Task: estimate the r2SCAN+D3(BJ) result for CrIrTe (space group Cmcm, orthorhombic) (at 4 GPa).
Answer: mean atomic volume 18.6 Å³ per atom

Task: estimate the MACE-MPA-0 (machine-learned potential) result for Sn2InTe4 (space group P2/m, monoclinic).
Answer: mean atomic volume 33.7 Å³ per atom

Q: What does PET-OMAD-S (machine-learned potential) give for Mg2SnHg2S5 (space group R3m, rhombohedral)?
A: The mean atomic volume is 19.8 Å³ per atom.

Task: estimate the rev-vdW-DF2 result for Sn2As2Se5 (space group P-3m1, trigonal) (P-3m1 order with 14% unlike pairs).
Answer: mean atomic volume 25.3 Å³ per atom

Q: What does PBEsol give for Mg2Sc2Co (space group I4/mmm, tetragonal) (at 4 GPa)?
A: The mean atomic volume is 18.3 Å³ per atom.

Q: What does r2SCAN+D3(BJ) give for C3H9ISn (space group P21/m, monoclinic) (at 1.5 GPa)?
A: The mean atomic volume is 11.6 Å³ per atom.

Task: estimate the PBEsol result for monoclinic yttrium oxide (at 20 GPa).
Answer: mean atomic volume 12.0 Å³ per atom
In the lab, Y2O3 (Ia-3) at ambient pressure shows a volume of 14.89 Å³/atom (diffraction).

Task: estimate the r2SCAN+rVV10 result for Pd5AgSe (space group P4/mmm).
Answer: mean atomic volume 16.0 Å³ per atom